{"formula": "Y6Si3TeS2", "sg": "C2/m", "xc": "rSCAN", "remark": "doubtful: it includes the strain energy of another functional's geometry", "formation energy [eV/atom]": -1.48}
{"formula": "HfMo2SiC4", "sg": "P3m1", "xc": "r2SCAN+SOC", "formation energy [eV/atom]": 0.09}
{"formula": "trigonal V2Nb3CN4", "sg": "No. 156", "xc": "GGA-PBEsol", "formation energy [eV/atom]": -1.07}
{"formula": "TiSTe", "sg": "P63mc", "xc": "r2SCAN+rVV10", "formation energy [eV/atom]": -1.23}
{"formula": "Sr3Zn2P4", "sg": "C2/m", "xc": "HSE", "formation energy [eV/atom]": -0.95}
{"formula": "Cs2AuF", "sg": "R-3m", "xc": "GGA-PBEsol", "formation energy [eV/atom]": -1.36}
{"formula": "cubic RhRuTiGe", "sg": "No. 216", "xc": "GGA-PBEsol", "formation energy [eV/atom]": -0.66}
{"formula": "ScGe2SbSe5", "sg": "Cm", "xc": "optB88-vdW", "formation energy [eV/atom]": -0.66}
{"formula": "monoclinic Pb5C4Ge", "sg": "No. 8", "xc": "r2SCAN+SOC", "remark": "doubtful: it includes the strain energy of another functional's geometry", "formation energy [eV/atom]": 1.25}
{"formula": "rhombohedral AlIn6N7", "sg": "No. 160", "xc": "DFT-LDA", "remark": "doubtful: it includes the strain energy of another functional's geometry", "formation energy [eV/atom]": -0.36}
{"formula": "cubic NbGaBa2O6", "sg": "No. 225", "xc": "GGA-PBEsol", "formation energy [eV/atom]": -2.78}
{"formula": "marcasite-type RuSb2", "sg": "Pnnm", "xc": "r²SCAN", "formation energy [eV/atom]": -0.28, "measured": "formation enthalpy -50.4 kJ/mol, or -0.174 eV per atom (give or take 0.016, by direct synthesis calorimetry)"}